Calculated properties

Formula; Symmetry; Case; Functional; Remark; Result; experimental value
scheelite YLF; -; (0 0 1) face, 5.3 Å thick film; DFT (PBEsol); -; IP 8.78 eV; -
orthorhombic silver indium telluride; Pna2₁, orthorhombic; -; DFT (r2SCAN); -; cell volume per atom 34.1 Å^3/atom; AgInTe2 (I-42d): volume = 33.02 Å³/atom (diffraction)
Hf4CuGaC2; P-6m2; Zn substituting for Cu, 1 in 4; optB88-vdW; doubtful: it includes the strain energy of another functional's geometry; substitutional energy -0.38 eV; -
tetragonal zirconium germanate; I4₁/amd, tetragonal; -; DFT (r2SCAN); -; average electron effective mass 0.66 m0; -
Sr8Bi3SbO2; Amm2; -; r²SCAN+D4; doubtful: it includes the strain energy of another functional's geometry; E_form -1.76 eV atom⁻¹; -
tetragonal PtNi₃Al₄; I4/mmm, tetragonal; -; r²SCAN+SOC; -; DOS within ~0.4 eV of E_F 0.429 states/eV per atom; -
monoclinic sodium hexafluorovanadate(III); -; -; HISS; -; "calculated energy gap between occupied and unoccupied states 5.313 eV; largest local magnetic moment (spin contribution) 1.664 μB"; -
orthorhombic LaNi₂Zn₅; Immm, orthorhombic; -; DFT (PBEsol); -; θ_D from elastic constants 257.1 K; -
Mg2Si; Fm-3m; S substituting for Si, 1 in 16; hybrid DFT (HSE06); doubtful: the moment doesn't fit the electron count, so bands are partly filled on this k-mesh; "calculated widest gap in the density of states around E_F 0.324 eV; calculated energy gap between occupied and unoccupied states 0.000 eV; total spin moment m_s of the cell 0.500 μB; largest local magnetic moment (spin contribution) 0.005 μB"; undoped Mg2Si (Fm-3m): band gap = 0.77 eV (extrapolated to 0 K)
tetragonal Zr₂Sb; I4/mmm, tetragonal; (1 0 0) face, 10.2 Å thick film; optB86b-vdW; -; calculated band gap E_g 0.00 eV; -
tetragonal Pt₂Au; I4/mmm, tetragonal; (1 0 0) face, 8.4 Å thick film; DFT (PBEsol); -; "mean NN distance 2.672 angstrom; distance between the top and bottom atomic planes of the slab 6.856 angstrom; minimum atomic pair distance r_min 2.613 angstrom"; -
AlGaS3; Cc; -; DFT (LDA); doubtful: it includes the strain energy of another functional's geometry; E_form -0.95 eV atom⁻¹; -
chalcopyrite CuInS2; I-42d; Cr substituting for In, 1 in 8; DFT (PBEsol); -; substitutional energy 0.74 eV; -
monoclinic IrNi₅; C2/m, monoclinic; (1 1 0) face, 12.8 Å thick film; MACE-MPA-0 (machine-learned potential); -; surface energy γ 2.46 J/m²; -
body-centered cubic vanadium; -; -; DFT (LDA); -; DOS within ~0.4 eV of E_F 1.597 states/eV per atom; -
orthorhombic CoNiSi; Pnma, orthorhombic; (0 0 1) face, 3.5 Å thick film; HISS; -; "DOS within ~0.2 eV of E_F 0.282 states/eV per atom; spin polarization ratio near the Fermi energy 8.18 %; largest local magnetic moment (spin contribution) 1.793 μB"; -
SrCaPtAu; -; film with its surfaces parallel to the (110) planes, thickness ≈ 8 Å; hybrid DFT (HSE06); -; vacuum work function 2.75 eV; -
orthorhombic Ag₃Cu₇; Pmmm, orthorhombic; (1 1 0) face, 4.0 Å thick film; DFT (PBEsol); doubtful; DOS within ~0.2 eV of E_F 0.276 states/eV per atom; -
hexagonal Ni₂AgIn; P6̄m2, hexagonal; Cu-for-Ag substitution (CuAg) (site 2 of 3), 1 out of 9; DFT (r2SCAN); -; DOS within ~0.4 eV of E_F 0.905 states/eV per atom; -
trigonal ScIn₅N₆; P3m1, trigonal; neutral vacant In site (VIn) (site 5 of 5), 36-atom supercell; WC; -; calculated energy gap between occupied and unoccupied states 0.000 eV; -
cubic Hf₁₂IrPt₃; Fm3̄, cubic; -; PET-MAD-S 1.6 (machine-learned potential); -; E_form -0.53 eV atom⁻¹; -
tetragonal TaCoCuAl; P4mm, tetragonal; -; DFT (PBEsol); -; "c13 148.3 GPa; c33 257.4 GPa; c44 132.2 GPa; Poisson's ratio (Hill) 0.300; isotropic aggregate V_P 5.371 km/s; polycrystalline transverse sound velocity 2.869 km/s"; -
tetragonal CaRu₂BGe₂; P4/mmm, tetragonal; neutral vacant B site (VB), 24-atom supercell; PBEsol+DMFT; -; "long-time d-shell moment in the paramagnet (maximum over sites) 0.057 μB; largest unscreened (instantaneous) d-shell local moment 1.431 μB"; -
monoclinic Zr₃Ir₂NiZn₂Ga; Cm, monoclinic; -; DFT (PBEsol); -; DOS within ~0.4 eV of E_F 0.625 states/eV per atom; -
cubic CaYPt₂; Fm3̄m, cubic; (1 1 0) face, 9.7 Å thick film; DFT (PBEsol); -; surface energy γ 1.02 J/m²; -
KHgSe; -; film with its surfaces parallel to the (001) planes, ~7 Å thick, indexed on the ordered crystal's axes, outermost K replaced by Tl; HSE06@PBE; -; calculated band gap E_g 0.95 eV; -
trigonal Sn₆Ge₅Si; P3m1, trigonal; Sb-for-Sn substitution (SbSn) (site 4 of 6), 1 out of 24; PET-MAD-S 1.6 (machine-learned potential); -; substitutional energy -0.03 eV; -
hexagonal BaPd₆Ge₄; P6̄m2, hexagonal; neutral vacant Ge site (VGe) (9-fold site), 33-atom host supercell, chemical potentials taken from the elemental phases; PET-OMat-S (machine-learned potential); -; formation energy 1.97 eV; -
rhombohedral Ni₃CuAl₃; R3m, rhombohedral; (112̄0) face, 6.7 Å thick film; hybrid DFT (HSE06); doubtful: it includes the strain energy of another functional's geometry; surface energy γ 1.38 J/m²; -
Ti₂InN MAX phase; -; Pt-for-Ti substitution (PtTi), 1 out of 16; BEEF-vdW; -; DOS within ~0.4 eV of E_F 0.504 states/eV per atom; -
triclinic ordered GeS₀.₄Se₀.₂Te₀.₄; P1, triclinic; neutral Ge-on-Se antisite defect (GeSe), 50-atom supercell; DFT (PBEsol); -; maximum host-atom displacement 0.721 angstrom; -
Sb2SnSe5; P1; -; r²SCAN+D3(BJ); -; average electron effective mass 0.74 m0; -